Simulation summary

At the r²SCAN level, ThSiSeS3 (No. 5) shows a volume of 25.0 Å3/atom.
At the r²SCAN level, Ni3Ir (Pm-3m) shows a volume of 11.7 Å3/atom.
At the revTPSS level, Ti3Pt2C2 (No. 166) shows a volume of 12.4 Å3/atom.
According to HSEsol, Ag16Cd7PdSi8Se24S8 (Cm) has a volume of 23.7 Å3/atom.
At the r²SCAN level, K3TeF (No. 221) shows a volume of 29.0 Å3/atom.
At the HSE06 level, Ni6Ga2O9 (No. 162) shows a volume of 9.5 Å3/atom.
According to r²SCAN+rVV10, Cs2GeTeS2 (C2/m) has a volume of 36.7 Å3/atom.
According to r²SCAN, HfW4N8 (No. 10) has a volume of 10.4 Å3/atom.
At the r²SCAN+rVV10 level, RaCO3 (Pnma) shows a volume of 16.2 Å3/atom.
At the HSE06 level, AgRhS2 (No. 166) shows a volume of 19.3 Å3/atom.
According to r²SCAN+rVV10, HgBe3Te4 (No. 115) has a volume of 25.2 Å3/atom.
According to HSE06, Ba12Sr5ZnU6O36 (P-1) (no spin) has a volume of 16.9 Å3/atom.
At the r²SCANh level, CuZn22GaMo8N32 (Cm) shows a volume of 12.0 Å3/atom.
According to r²SCAN, AlGe8 (No. 12) has a volume of 22.8 Å3/atom.
According to r²SCAN, MgRh2In (Fm-3m) has a volume of 15.6 Å3/atom.
According to r²SCAN+rVV10, ZrW2O8 (C2) has a volume of 12.7 Å3/atom. In experiments on ZrW2O8 (P213), the volume is 17.44 Å³/atom (diffraction).
At the r²SCAN+rVV10 level, Cs2Ca6Ag2SnSb3 (No. 99) shows a volume of 32.9 Å3/atom.
According to r²SCANh, CaCeY7Mn7O24 (No. 1) has a volume of 11.5 Å3/atom.
According to r²SCAN, Pd8Zn2Se (No. 123) has a volume of 15.2 Å3/atom.
According to r²SCAN+U, CsKMnAs2O6 (P21) has a volume of 19.5 Å3/atom.
According to r²SCAN+rVV10, ordered Ga0.5Al0.5Te (No. 36) has a volume of 31.1 Å3/atom.
At the r²SCAN level, Ag4Bi2O5 (No. 52) shows a volume of 16.5 Å3/atom. Experimentally, it has a volume of 16.22 Å³/atom (diffraction).
At the r²SCAN level, KLi5Nb6O12 (No. 157) shows a volume of 10.2 Å3/atom.
According to r²SCAN, Cd2Al2O5 (No. 46) has a volume of 11.1 Å3/atom.